Simulation summary

Sr2La2Ag2Se5S in C2/m was studied in PBEsol+D3(BJ) (remark: doubtful: it includes the strain energy of another functional's geometry), where its ΔH_f equals -1.6 eV/atom.
Mo7Ir in Pm-3 was studied in PBEsol, where its aggregate compressional wave velocity V_P equals 6.261 km/s, its polycrystalline shear wave velocity equals 3.289 km/s and its Θ_D (elastic) equals 441.2 K.
ScIr2Ga in Fm-3m (+1% biaxial strain in the (110) plane) was studied in r2SCAN, where its frequency of the lowest Γ-point optical mode (negative values denote imaginary frequencies) equals 149.4 cm-1.
W2Ta2Si7Ge in I4mm was studied in HSE06, where its electronic DOS in a window of about ±0.4 eV centered on the Fermi energy equals 0.178 states/eV per atom.
Al4P2AsSb in Amm2 (+0.75% biaxial strain in the (001) plane) was studied in HSE06, where its calculated E_g equals 1.2 eV.
Within PBEsol, LaYPd2 in P4/mmm is found to have a K_0 of 87 GPa.
SnWS3Se in P3m1 was studied in rev-vdW-DF2, where its electronic DOS in a window of about ±0.2 eV centered on the Fermi energy equals 0.315 states/eV per atom.
ZrFeRhGa in F-43m (at 9 GPa) was studied in MS-B86bl, where its volume equals 14 Å³/atom.
Within PET-MAD-S 1.6+D3(BJ) (machine-learned potential), Rb2CdZnBi2 in P-6m2 is found to have a ΔH_f of -0.4 eV/atom.
Within r²SCAN-L, Ta2NbRh in P4/mmm is found to have an electronic DOS in a window of about ±0.2 eV centered on the Fermi energy of 0.755 states/eV per atom and an average electron speed at the Fermi level of 3.910 10⁵ m/s.
ScInZnSe3 in Cmcm was studied in HSE06, where its volume equals 25 Å³/atom.
Within PBEsol, Mg2HgZnTe4 in P-4m2 is found to have a volume of 32 Å³/atom.
Within PET-OMAD-S (machine-learned potential), In5Ga2N7 in R3m is found to have a C44 of 47.51 GPa, a Hill-averaged Poisson ratio of 0.320, a calculated Vickers hardness (empirical relation) of 8.615 GPa, an aggregate compressional wave velocity V_P of 5.666 km/s, a polycrystalline shear wave velocity of 2.915 km/s and a Θ_D (elastic) of 400.1 K.
Mg2TeSe in P4/mmm (3 + 3 superlattice) was studied in MS-PBEl, where its volume equals 24 Å³/atom.
BaIrF6 in R-3m (+1.5% biaxial strain in the (11-20) plane) was studied in r2SCAN, where its volume equals 15 Å³/atom. Experiment gives unstrained BaIrF6 (R-3) a volume of 14.38 Å³/atom (293 K, diffraction).
Within PBEsol, antifluorite Mg2Ge in Fm-3m is found to have an aggregate compressional wave velocity V_P of 5.968 km/s, a polycrystalline shear wave velocity of 3.733 km/s and a Θ_D (elastic) of 440.7 K. In the lab, it shows a Debye temperature of 492 K (from elastic constants measured by sound velocities at 80-300 K).
Within PBEsol, AuGeSb in P3m1 (on the lattice of AuGeAs) is found to have a frequency of the lowest Γ-point optical mode (negative values denote imaginary frequencies) of 135.7 cm-1.
Within r2SCAN, WPt in Pmma (on the lattice of VPt) is found to have an avg. NN distance r_NN of 2.683 Å and a mean bond length between the W site and its 12 nearest neighbours of 2.710 Å.
Within PBEsol, Cu2GeS3 in Imm2 is found to have a frequency of the lowest Γ-point optical mode (negative values denote imaginary frequencies) of 68.18 cm-1, an average κ_L at 300 K of 9.483 W m-1 K-1 and an orientation-averaged phonon thermal conductivity at 300 K for isotopically pure material of 9.608 W m-1 K-1. In the lab, Cu2GeS3 (high-temperature modification, F-43m) shows a thermal conductivity of 1.2 W/(m K) (sample with excess S).
La2InSn3Al4 in Amm2 was studied in PBEsol, where its ρ equals 5.881 g/cm^3, its avg. NN distance r_NN equals 2.878 Å, its lattice parameter a equals 6.228 Å, its unit-cell parameter b equals 6.228 Å, its c lattice constant equals 12.47 Å and its mean bond length between the Sn site and its 5 nearest neighbours equals 2.803 Å.
NaZn2GaO4 in I-42m (+2% biaxial strain in the (110) plane) was studied in r2SCAN (remark: without LO-TO splitting), where its highest-frequency Γ mode without LO–TO splitting equals 642 cm-1.
Mg5SSe4 in I4/mmm was studied in PBEsol, where its frequency of the lowest Γ-point optical mode (negative values denote imaginary frequencies) equals 64.09 cm-1, its mean clamped-ion dielectric constant equals 6.397, its n_∞ (orientational average) equals 2.529 and its refractive index difference n_e − n_o equals -0.008.
Within optB86b-vdW, Ca2CN2BrI in Cm (remark: doubtful: it relaxed to a cell whose proportions differ from the given one's by over 8%) is found to have a directionally averaged hole effective mass (harmonic mean) of 0.911 m0.
Within PBEsol, Co4Ni in Immm (+2.4% biaxial strain in the (100) plane) (remark: without LO-TO splitting) is found to have a highest-frequency Γ mode without LO–TO splitting of 239 cm-1.
Within r2SCAN, 27R-SiC in R3m (+1.6% biaxial strain in the (0001) plane) is found to have an out-of-plane strain ε_⊥ for the (0001) orientation of -0.274 %.
Within LDA, Mg2ZnBe3As3H3 in R3 is found to have an electronic DOS in a window of about ±0.4 eV centered on the Fermi energy of 0.127 states/eV per atom.
Within vdW-DF-cx, rock-salt GaP in Fm-3m is found to have an electronic DOS in a window of about ±0.4 eV centered on the Fermi energy of 0.476 states/eV per atom.
Mg2SiGeSb4 in I-4 was studied in r2SCAN (remark: without LO-TO splitting), where its highest-frequency Γ mode without LO–TO splitting equals 331 cm-1.
Hf2Ge in I4/mcm (+3% uniaxial strain along [100]) was studied in PBEsol, where its electron-phonon coupling constant λ equals 0.277 and its electron mean free path at 300 K equals 8.746 nm.
Within PET-OMat-S (machine-learned potential), InGa4Al2Sb7 in R3m is found to have a frequency of the lowest Γ-point optical mode (negative values denote imaginary frequencies) of 24.12 cm-1, an average κ_L at 300 K of 10.86 W m-1 K-1, a κ_L (⊥ c, 300 K) of 12.13 W m-1 K-1, a lattice thermal conductivity κ_L along c at 300 K of 8.323 W m-1 K-1 and an orientation-averaged phonon thermal conductivity at 300 K for isotopically pure material of 10.98 W m-1 K-1.
Within rev-vdW-DF2, LaSc2Ga3 in P4/mmm (-1.6% biaxial strain in the (001) plane) is found to have an electronic DOS in a window of about ±0.2 eV centered on the Fermi energy of 0.514 states/eV per atom, a strain energy per atom of 3.491 meV per atom and a half-trace of the in-plane stress tensor (compression negative) of -1.539 GPa.
CaAlF6 in Fm-3m (+0.75% uniaxial strain along [111]) was studied in r2SCAN, where its electronic DOS in a window of about ±0.2 eV centered on the Fermi energy equals 1.405 states/eV per atom, its strain energy per atom equals 0.058 meV per atom and its uniaxial normal stress (compression negative) equals 0.147 GPa.